Computed values

Within DFT (r2SCAN), Ta2CrRh9 (P-3m1) (remark: without LO-TO splitting) is found to have a top zone-centre optical mode of 254 cm^-1.
IrPd3 (Pm-3m, no. 221) was studied in MS2, where its average volume per atom equals 14.4 Å³/atom.
Within BEEF-vdW, Br6K2LiSc (I4/m, no. 87) is found to have a hole effective mass m_h* harmonically averaged over directions of 1.836 m₀.
Within DFT (PBEsol), ScYZn6 (P4/mmm, no. 123) is found to have an average volume per atom of 16.3 Å³/atom.
AlBi3Ga3N (Pmm2, no. 25) was studied in HSEsol, where its DOS within ~0.2 eV of E_F equals 0.236 states/eV per atom.
Within DFT (r2SCAN), As2Ba4BrCl (P2/m, no. 10) (remark: doubtful) is found to have a hole effective mass m_h* harmonically averaged over directions of 1.424 m₀.
NiPdW (Cmcm, no. 63) was studied in DFT (r2SCAN), where its lowest zone-center optical phonon frequency (negative if imaginary) equals 77.91 cm^-1.
Within DFT (PBEsol), Ag3Te8Y3Zr (R-3m, no. 166) is found to have a polycrystalline shear modulus in the Voigt-Reuss-Hill approximation of 14.89 GPa, an aggregate Young's modulus Y (VRH) of 40.55 GPa, an elastic tensor component C11 of 82.07 GPa, an elastic tensor component C12 of 30.85 GPa, an elastic tensor component C13 of 37.16 GPa and an elastic tensor component C33 of 65.50 GPa.
In7AlSb8 (R3m) was studied in PET-MAD-S 1.6+D3(BJ) (machine-learned potential), where its lowest zone-center optical phonon frequency (negative if imaginary) equals 18.63 cm^-1, its average lattice thermal conductivity at room temperature equals 11.24 W/(m K), its in-plane (⊥ c) lattice thermal conductivity at room temperature equals 12.17 W/(m K), its κ_L,c(300 K) equals 9.371 W/(m K) and its Tr(κ_L)/3 at room temperature with zero isotopic mass variance equals 11.30 W/(m K).
Within PET-MAD-S 1.6+D3(BJ) (machine-learned potential), cubic TiS2 (Fd-3m) (-2.25% biaxial strain in the (110) plane) is found to have an average volume per atom of 18.4 Å³/atom. Experiment gives unstrained TiS2 (C2/m) a volume of 39.12 Å³/atom (diffraction).
Au2HPS4 (P1, no. 1) ((001) biaxial strain, ε = +1%) was studied in DFT (r2SCAN), where its average volume per atom equals 24.4 Å³/atom.
Within DFT-LDA, SSeTe2Zn4 (P3m1, no. 156) (remark: doubtful: it includes the strain energy of another functional's geometry) is found to have a formation enthalpy of -0.52 eV per atom.
Within DFT (r2SCAN), InPd3 (Pm-3m, no. 221) is found to have a unit cell dimension a of 3.999 Å, a density of 11.27 g/cm^3 and an average nearest-neighbor distance of 2.828 Å.
AgBiSr (P6_3mc, no. 186) (in the unit cell of CaAgBi) was studied in HISS, where its computed band gap E_g equals 0.60 eV.
Al5P2As3 (C2) was studied in r²SCAN+D3(BJ)-ATM, where its computed E_g (direct) equals 2.223 eV.
Within PET-OMat-S (machine-learned potential), AgLaTe (P4/nmm, no. 129) is found to have an elastic tensor component C44 of 7.93 GPa and a Poisson's ratio ν_H in the Hill approximation of 0.369.
ClI2Li3 (Imm2, no. 44) ((001) biaxial strain, ε = +0.75%) was studied in DFT (r2SCAN), where its unit cell dimension a equals 4.373 Å, its cell parameter along the b axis equals 13.17 Å, its cell length c equals 5.921 Å, its density equals 3.021 g/cm^3, its average nearest-neighbor distance equals 2.518 Å and its smallest first-neighbour distance of lithium equals 2.378 Å.
CaIn2P2 (R-3m, no. 166) was studied in DFT (r2SCAN), where its lowest zone-center optical phonon frequency (negative if imaginary) equals 65.80 cm^-1.
Within hybrid DFT (HSE06), In2P4SnZn (I-42m, no. 121) is found to have a unit cell dimension a of 5.785 Å, a cell length c of 11.59 Å, a density of 4.605 g/cm^3, an average nearest-neighbor distance of 2.462 Å and an average nearest-neighbor distance around In (CN = 4) of 2.545 Å.
Within DFT (r2SCAN), BaCu2F2S2Sr (P4mm, no. 99) (+1.2% shear, axes [110] and [001]) is found to have a lowest zone-center optical phonon frequency (negative if imaginary) of 57.36 cm^-1, a mean high-frequency relative permittivity of 5.008 and a zero-frequency electronic refractive index (directional average) of 2.238.
Within CAM-B3LYP, PtS6SnTi (P3m1, no. 156) is found to have a computed E_g (direct) of 3.753 eV.
Within BEEF-vdW, Ag2AlO4Sc (P-3m1, no. 164) (superlattice, 1/1 stacking) is found to have an average volume per atom of 13.0 Å³/atom.
Al3Cu (Pm-3m, no. 221) (in the unit cell of TiAl3) was studied in DFT (PBEsol), where its computed band gap E_g equals 0.00 eV.
Within DFT (r2SCAN), tetragonal perovskite NbO3Sr (I4/mcm, no. 140) is found to have an average volume per atom of 13.1 Å³/atom. In experiments on NbO3Sr (Pnma), the volume is 13.07 Å³/atom (diffraction).
Ba4MgS5 (R-3m, no. 166) was studied in hybrid DFT (HSE06), where its formation enthalpy equals -2.08 eV per atom.
CuRuZn2 (P4/mmm, no. 123) was studied in r²SCAN+SOC, where its average volume per atom equals 12.9 Å³/atom.
MoNb2Zn (P4/mmm, no. 123) (-1.5% axial strain in the [110] direction) was studied in PET-OMat-S (machine-learned potential), where its average volume per atom equals 16.6 Å³/atom.
Within N12, GaPtRh2 (P4/mmm, no. 123) is found to have a DOS within ~0.2 eV of E_F of 0.816 states/eV per atom and an average band velocity magnitude at E_F of 3.992 10⁵ m/s.
Within PET-OMat-S (machine-learned potential), Al2NP (P3m1, no. 156) ((11-20) biaxial strain, ε = +1.6%) is found to have an average volume per atom of 15.6 Å³/atom.
Within r²SCAN+D3(BJ)-ATM, LaMo10Sc (I4/mmm, no. 139) is found to have a DOS within ~0.4 eV of E_F of 0.702 states/eV per atom.
Within vdW-DF-cx, Au2BaCdZn (F222, no. 22) is found to have an average volume per atom of 23.7 Å³/atom.
PdTiZr (I4mm, no. 107) was studied in DFT (r2SCAN), where its basal-plane resistivity scaling figure of merit (ρ_0λ) equals 12.19 10⁻¹⁶ Ω m² and its c-axis resistivity–mean free path product equals 13.62 10⁻¹⁶ Ω m².